Simulation summary

zinc-blende ZnS [F-43m] by GW (G0W0 from LDA) → calculated smallest direct gap 3.188 eV [experiment: band gap = 3.66 eV (zincblende, 300 K, direct)]
rutile titanium(IV) oxide, ε_[001] = -2.4%, uniaxial by PBE+U → hole mass (harmonic mean over directions) 2.487 m_e, energy relative to the unstrained cell 7.329 meV/atom, uniaxial stress, positive in tension -8.947 GPa [experiment: unstrained TiO2 (anatase, I41/amd): hole mass = 0.8 m_e]
lanthanum hexaboride [Pm-3m] by DFT-PBE → formation energy -0.56 eV/atom [experiment: formation enthalpy = -0.5928 eV/atom (298 K, solution calorimetry in Pt)]
muriate of potash by DFT-PBE → formation energy -1.98 eV/atom [experiment: formation enthalpy = -104.4 kcal/mol (from solid metal and gaseous halogen)]
SnMoS4, sheet by DFT-PBEsol → work function 5.99 eV
FeMo [P4/mmm] by DFT-PBEsol → magnetic moment 0.95 μB/atom
Bi2HfSrSb2 [Aem2], (100)-plane biaxial strain: +3% by PET-MAD-S 1.6 (machine-learned potential) → energy relative to the unstrained cell 16.46 meV/atom, mean in-plane stress, positive in tension 2.799 GPa
Al10CoTa [R-3] by EAM (force field) → volume 16.3 Å³/atom
FeSi-type AlPt, at 12 GPa by vdW-DF-C09 (remark: doubtful) → density of states within about 0.2 eV of the Fermi level 0.156 states/eV per atom
Bi2InSbSe6 [R3m] by PBE+D3(BJ) → electron effective mass 0.20 m_e
In2NSb [P3m1] by DFT (r2SCAN) → volume 24.0 Å³/atom
Ga2InPSb2 [Imm2], ε = +2.4% along [100], all other strain components zero by DFT-PBEsol → mean distance to the nearest neighbour 2.582 Å, shortest distance from In to its first shell of neighbours 2.587 Å, longest distance from In to its first shell of neighbours 2.794 Å
rutile vanadium(IV) oxide by DFT-PBE → magnetic moment 0.33 μB/atom
Cu5Pt [Cmmm], ε_[001] = +2%, uniaxial by revTPSS → calculated band gap 0.00 eV
ZrGeH3 [Cmcm] by DFT-PBEsol → density of states within about 0.2 eV of the Fermi level 0.150 states/eV per atom
cubic tin monotelluride, (001)-plane biaxial strain: +2% by PET-OMat-S (machine-learned potential) → volume 34.1 Å³/atom [experiment: unstrained SnTe (Fm-3m): volume = 31.45 Å³/atom (diffraction)]
Mo5ZrN6 [C2/m], (010)-plane biaxial strain: +3% by DFT-PBEsol → density of states within about 0.4 eV of the Fermi level 0.436 states/eV per atom, mean in-plane stress, positive in tension 19.91 GPa
Rh2PtRu3 [P3m1], (0001)-plane biaxial strain: -3% by PET-OMat-S (machine-learned potential) → volume 13.7 Å³/atom
Rb2Se3 [Cmc2_1] by vdW-DF-C09 → electron effective mass 0.53 m_e
MnZnS2 [Cm], +1.5% biaxial strain in the (010) plane, other dimensions held by PW91 → magnetic moment 0.00 μB/atom
MgSrLi2AsPO8 [P3] by MACE-MPA-0 (machine-learned potential) → lowest optical phonon at the zone centre (negative if imaginary) 43.58 cm⁻¹
LaSc3N [Pm-3m] by RPBE → formation energy -0.37 eV/atom
InPd4Ge [P-6m2] by DFT-PBE → formation energy -0.42 eV/atom
MoTi4W3Si8 [Pm], (010)-plane biaxial strain: -0.8% by DFT-PBEsol → volume 14.1 Å³/atom